When Y₆Ni₂Ga [Immm] is calculated with r2SCAN, the calculated bandgap energy is 0.00 eV. In the lab, CoTiO3 (R-3) shows a band gap of 2.2 eV. When ilmenite-type cobalt titanate is calculated with PBE, the calculated bandgap energy is 0.14 eV. When Nb₄I₁₃Br₃ [P1] is calculated with r2SCAN+rVV10, the calculated bandgap energy is 0.76 eV. We ran GW (G₀W₀@HSE06) on K₂PtF₄ [P4/mmm] and found that its calculated bandgap energy is 5.88 eV. When Ag4ZrS4 [I-42m] is calculated with HSEsol, the calculated bandgap energy is 2.17 eV. We ran HSE06 on RbKIn2Se4 [P4/mcc] and found that its calculated bandgap energy is 2.70 eV. When K₂Te₅ [Cmcm] is calculated with HSE06, the calculated bandgap energy is 0.49 eV. When BiCuI₄ [Imma] is calculated with HSE06, the calculated bandgap energy is 2.50 eV. As measured, TlAgS2 (phase not stated) has a band gap of 1.1 eV. When TlAgS₂ [Pmc2₁] is calculated with HSE06, the calculated bandgap energy is 0.43 eV. When CaMg2N2 (P-3m1) is measured, the band gap is 3.2 eV (trigonal P-3m1, powder, 300 K, diffuse reflectance). We ran GW (G₀W₀@r2SCAN) on calcium magnesium nitride (CaMg₂N₂) [P3̄m1] (start: r²SCAN) and found that its calculated bandgap energy is 3.77 eV. When LiCu3HfTe4 [P-43m] is calculated with HSE06, the calculated bandgap energy is 2.27 eV. When CsZnGaS₃ [C222₁] is calculated with HSE06, the calculated bandgap energy is 3.95 eV. We ran r2SCAN on RbOsO₄ [I4₁/a] and found that its calculated bandgap energy is 0.51 eV. We ran r2SCAN+U on YCrF₆ [Fm3̄m] and found that its calculated bandgap energy is 4.00 eV. We ran DD-RSH-CAM with spin-orbit coupling on plumboselite (Pb₃O₂(SeO₃)) and found that its calculated bandgap energy is 4.03 eV. We ran HSE06 on BaAu₂O₄ [Cmmm] and found that its calculated bandgap energy is 3.09 eV.